Calculated properties

Calculations on Al2PtTa (I4/mmm) with PET-OMat-S (machine-learned potential) yield a formation enthalpy of -0.31 eV atom⁻¹.
Calculations on Ge2Te5V2 (P-3m1) (P-3m1 ordered phase, 43% dissimilar pairs) with r2SCAN+rVV10 (remark: doubtful: it includes the strain energy of another functional's geometry) yield a formation enthalpy of -0.23 eV atom⁻¹.
Calculations on N5Nb4V (I4/mmm) with LDA (remark: doubtful: it includes the strain energy of another functional's geometry) yield a formation enthalpy of -1.38 eV atom⁻¹.
With PBEsol, we obtain for CNTi2 (Pmm2) a formation enthalpy of -1.44 eV atom⁻¹.
Calculations on Sc6Te2Ti (P-62m) with LDA yield a formation enthalpy of -0.61 eV atom⁻¹.
With PBE, we obtain for Al2C4W3Zr3 (P-3m1) a formation enthalpy of -0.44 eV atom⁻¹.
Calculations on NbW3O8 (P2/m) with PBE yield a formation enthalpy of -2.02 eV atom⁻¹.
With MACE-MPA-0 (machine-learned potential), we obtain for zirconium silicate (ZrSiO4) (P321) a formation enthalpy of -3.05 eV atom⁻¹. Experimentally, ZrSiO4 (I41/amd) has a formation enthalpy of -2035 kJ/mol, or -3.516 eV/atom (powder, 298 K, oxide melt solution calorimetry).
With PBE, we obtain for SnC4 (R3m) a formation enthalpy of 1.31 eV atom⁻¹.
Calculations on Fe4HfY (F-43m) (spin-polarized, FM) with PBEsol yield a formation enthalpy of -0.19 eV atom⁻¹.
With LDA, we obtain for HfO4Sn (P2_1/c) (remark: doubtful: it includes the strain energy of another functional's geometry) a formation enthalpy of -2.88 eV atom⁻¹.
With MACE-MPA-0+D3(BJ) (machine-learned potential), we obtain for Al2SnO5 (Pnma) a formation enthalpy of -2.61 eV atom⁻¹.